MgHgZnSe3 [P3m1], -1% biaxial strain in the (11-20) plane by mTASK => calculated VBM–CBM gap 1.47 eV
tetragonal La2ZnO2 [I4/mmm, no. 139] by DFT-PBEsol => calculated VBM–CBM gap 0.00 eV
Mg6GaAl [Amm2] by DFT-HSE06 => calculated VBM–CBM gap 0.00 eV
orthorhombic Ca8SeSTe6 [Pmm2, no. 25] by r²SCAN+D3(BJ) => calculated VBM–CBM gap 2.47 eV
rhombohedral GaBAs2 [R3m, no. 160] by SOGGA11-X => calculated VBM–CBM gap 2.77 eV
tetragonal HfRu2B2 [I4/mmm, no. 139], at 12 GPa by DFT-r2SCAN => calculated VBM–CBM gap 0.00 eV
cubic W6MoSn [Pm-3, no. 200] by DFT-HSE06 => calculated VBM–CBM gap 0.00 eV
cubic MgZrZn2 [Fm-3m, no. 225] by DFT (LDA) => calculated VBM–CBM gap 0.00 eV
tetragonal Pt2Cu5Ni [I4/mmm, no. 139], (100)-plane biaxial strain: +1% by HSEsol => calculated VBM–CBM gap 0.00 eV
Mg2Zn2SeTe3 [P-4m2], +2.25% shear strain between [100] and [001] by r²SCAN0 => calculated VBM–CBM gap 3.52 eV
Cu2CdSnSeSTe2 [Cm] by AM05 => calculated VBM–CBM gap 0.00 eV
TiSi3C4 [P3m1] by PBEsol+DMFT => calculated VBM–CBM gap 1.04 eV
HfPtAl [P63/mmc] by DFT-r2SCAN => calculated VBM–CBM gap 0.00 eV
triclinic Al2Si2S3O3 [P1, no. 1] by vdW-DF3-opt1 => calculated VBM–CBM gap 2.41 eV
tetragonal Be2SnGeAs4 [I-4, no. 82], (001)-plane biaxial strain: +2% by DFT-HSE06 => calculated VBM–CBM gap 1.26 eV
tetragonal RuNi3 [I4/mmm, no. 139] by DFT-HSE06 => calculated VBM–CBM gap 0.00 eV
tetragonal ScHfZnIn [P4mm, no. 99] by r²SCAN+rVV10 => calculated VBM–CBM gap 0.00 eV
trigonal LuTiSbO6 [P312, no. 149], at the lattice parameters of LuHfSbO6 by PBEsol+DMFT => calculated VBM–CBM gap 4.06 eV
hexagonal MgSrCu2 [P6_3/mmc, no. 194] by DFT-PBEsol => calculated VBM–CBM gap 0.00 eV
orthorhombic Rb2PdOSe [Imm2, no. 44], +3.6% [010]/[001] shear strain by rev-vdW-DF2 => calculated VBM–CBM gap 0.82 eV
tetragonal SiO2 (silicon dioxide) [I4/m, no. 87] by DFT (LDA) => calculated VBM–CBM gap 6.52 eV [experimental value: SiO2 (phase not stated): band gap = 9.0 eV (300 K)]
Ruddlesden–Popper Sr3Ti2O7 [I4/mmm, no. 139], (001)-plane biaxial strain: +1.6% by DFT-HSE06 => calculated VBM–CBM gap 3.33 eV [experimental value: unstrained Sr3Ti2O7 (I4/mmm): band gap = 3.22 eV (powder, photoelectrochemical photocurrent spectrum)]
tetragonal Cs2AgTlCl5F [I4mm, no. 107] by DFT-HSE06 => calculated VBM–CBM gap 1.09 eV
ScAuCu [Cmcm], on the lattice of ScNiCu by r²SCAN+rVV10 => calculated VBM–CBM gap 0.00 eV